DFT results

- hexagonal ZnGaZr₄C₂ [P-6m2]: AM05 V/N 16.6 Å^3/atom
- cubic Sr₃BaO₄ [Pm-3m], at a pressure of 4 GPa: PBEsol V/N 17.2 Å^3/atom
- orthorhombic Au₅Ti [Cmmm], at a pressure of 5 GPa: HSEsol V/N 16.3 Å^3/atom
- trigonal Sn₅Si₇ [P3m1]: GFN1-xTB (tight binding) V/N 26.0 Å^3/atom
- monoclinic Ti₄Te₃Se [C2]: PET-OMat-S (machine-learned potential) V/N 20.4 Å^3/atom
- Hf4ZnC2P [P-6m2]: PBEsol V/N 15.4 Å^3/atom
- PdGa7 [Fm-3m]: TPSS V/N 16.7 Å^3/atom
- trigonal Ba₂NH [P-3m1]: HSE06 V/N 23.1 Å^3/atom [experiment: Ba2NH (R-3m): volume 23.97 Å³/atom (293 K, diffraction)]
- TiNi4Ga [Cmmm]: r2SCAN+SOC V/N 12.4 Å^3/atom
- Rb2VMnF6 [Fm-3m]: TPSSh V/N 15.1 Å^3/atom
- orthorhombic W₂Ta [Cmme]: LAK V/N 17.0 Å^3/atom
- trigonal Ga₂InAsSb₂ [P3m1], biaxially strained by -4.5% in the (10-10) plane: HSE06 V/N 27.3 Å^3/atom
- Sn2CGe [P63mc]: r2SCAN+SOC V/N 22.0 Å^3/atom
- triclinic CF₅NS₂ [P-1], at a pressure of 3 GPa: MACE-MPA-0+D3(BJ) (machine-learned potential) V/N 12.7 Å^3/atom [experiment: CF5NS2 (P-1) at ambient pressure: volume 15.72 Å³/atom (diffraction)]
- monoclinic Cd₄S₃Se [Cm]: rev-vdW-DF2 V/N 26.9 Å^3/atom
- trigonal SnMg₄GeO₈ [P3m1]: r2SCAN V/N 11.5 Å^3/atom
- rhombohedral SnCaSe₂ [R-3m]: PET-OMAD-S (machine-learned potential) V/N 26.3 Å^3/atom
- cubic CuLiSe [F-43m]: SG4 V/N 15.8 Å^3/atom
- hexagonal Sc₂TeSe [P-6m2], ε_[0001] = +3%, uniaxial: r2SCAN V/N 23.2 Å^3/atom
- tetragonal Au₂Y [I4/mmm]: optB88-vdW V/N 21.1 Å^3/atom
- tetragonal Zn₂Pd₃Hf [P4/mmm]: SevenNet-l3i5 (machine-learned potential) V/N 16.0 Å^3/atom
- tetragonal LiAu₄ [I4/mmm]: HSE06 V/N 16.6 Å^3/atom
- monoclinic Pt₂Se₃S [P2/m]: rev-vdW-DF2 V/N 21.5 Å^3/atom
- rhombohedral Be₄HgS₂Te₃ [R3m]: MACE-MPA-0 (machine-learned potential) (remark: doubtful: it relaxed to a cell whose proportions differ from the given one's by over 8%) V/N 21.4 Å^3/atom
- monoclinic Sn₂Zn₂SbP₃ [C2]: LDA V/N 23.5 Å^3/atom
- AlB2As3 [I-4m2], at 2.5 GPa: PET-OMat-S (machine-learned potential) V/N 16.5 Å^3/atom
- tetragonal ZnAgAu₂ [P4/mmm], at a pressure of 12 GPa: r2SCAN V/N 15.3 Å^3/atom
- MgCd3S4 [R3m], -4.5% biaxial strain in the (10-10) plane: PET-OMAD-S (machine-learned potential) V/N 23.2 Å^3/atom
- Zn₂SiO₄ phase II, at a pressure of 9 GPa: r2SCAN V/N 10.7 Å^3/atom [experiment: Zn2SiO4 (R-3) at ambient pressure: volume 12.52 Å³/atom (diffraction)]
- orthorhombic Zn₂CdMg₂O₅ [Imm2]: r2SCAN+D3(BJ) V/N 12.5 Å^3/atom
- trigonal Zn₅CdS₄Se₂ [P3m1], at a pressure of 1 GPa: PBEsol V/N 20.8 Å^3/atom
- monoclinic Sc₂PS [C2/m]: PET-MAD-S 1.6 (machine-learned potential) V/N 18.3 Å^3/atom